DFT (PBEsol) run on Sr3GaN3 [P63/m] finished: lattice parameter along the a axis = 7.518 angstrom, lattice constant c = 5.371 angstrom, ρ_calc = 4.732 g/cc, mean nearest-neighbour distance = 2.176 angstrom, shortest interatomic distance = 1.907 angstrom [measured: a = 7.584, c = 5.41 Å (235 K, X-ray diffraction), density 4.616 g/cm³ (hexagonal, 235 K, X-ray density)]
DFT (PBEsol) run on layered hexagonal AlN finished: lattice parameter along the a axis = 3.302 angstrom, lattice constant c = 4.140 angstrom, ρ_calc = 3.483 g/cc, mean nearest-neighbour distance = 1.906 angstrom, shortest interatomic distance = 1.906 angstrom [measured: AlN (P63mc): density 3.3 g/cm³ (ceramic, AlN > 97%)]
DFT (PBE) run on ordered Sn0.25Si0.75O2 [Immm], Ga_Si (6-fold site), 1 out of 12 finished: lattice parameter along the a axis = 5.717 angstrom, length of lattice vector b = 6.167 angstrom, lattice constant c = 6.364 angstrom, doped-site bond distance d_avg, averaged over the 6 nearest neighbours = 1.976 angstrom, relative change in mean atomic volume = 1.983 %
DFT (PBEsol) run on MoSi3C4 [P3m1] finished: lattice parameter along the a axis = 3.089 angstrom, lattice constant c = 10.60 angstrom, ρ_calc = 4.328 g/cc, mean nearest-neighbour distance = 1.903 angstrom, shortest interatomic distance = 1.882 angstrom
DFT (PBEsol) run on GeSi2N4 [P21/m], Bi_Si (site 2 of 2), 1 out of 8 finished: lattice parameter along the a axis = 7.945 angstrom, length of lattice vector b = 3.042 angstrom, lattice constant c = 7.888 angstrom, doped-site bond distance d_avg, averaged over the 4 nearest neighbours = 2.108 angstrom, relative change in mean atomic volume = 5.391 %
DFT (PBE) run on TaNb2BiO10 [Amm2] finished: lattice parameter along the a axis = 7.253 angstrom, length of lattice vector b = 7.248 angstrom, lattice constant c = 9.640 angstrom
rev-vdW-DF2 run on SnSO4 [Pnma] finished: lattice parameter along the a axis = 8.575 angstrom, length of lattice vector b = 5.437 angstrom, lattice constant c = 7.047 angstrom, ρ_calc = 4.342 g/cc, mean nearest-neighbour distance = 1.630 angstrom, mean interlayer spacing ⟨d⟩ = 4.287 angstrom [measured: a = 8.799, b = 5.319, c = 7.115 Å (diffraction, on the paper's own axes), density 4.15 g/cm³]
DFT (PBEsol) run on HfWTi2O8 [Pm] finished: lattice parameter along the a axis = 6.394 angstrom, length of lattice vector b = 3.963 angstrom, lattice constant c = 8.191 angstrom
PBE+D3(BJ) run on ordered W0.5Mo0.5SSe [Pm] finished: lattice parameter along the a axis = 5.560 angstrom, length of lattice vector b = 3.214 angstrom, lattice constant c = 12.48 angstrom
DFT (PBE) run on V3Mn3Ga2N2 [P-4m2] finished: lattice parameter along the a axis = 3.877 angstrom, lattice constant c = 7.727 angstrom
DFT (PBE) run on SrPdZnSi2 [I-4m2], Au_Zn, 1 out of 5 finished: lattice parameter along the a axis = 4.303 angstrom, lattice constant c = 10.24 angstrom, doped-site bond distance d_avg, averaged over the 4 nearest neighbours = 2.542 angstrom, relative change in mean atomic volume = 0.743 %
PBE+D3(BJ) run on SnSSe [P3m1], Cl_S (site 2 of 3), 1 out of 12 finished: lattice parameter along the a axis = 3.766 angstrom, lattice constant c = 17.89 angstrom, doped-site bond distance d_avg, averaged over the 3 nearest neighbours = 2.786 angstrom, relative change in mean atomic volume = 0.708 %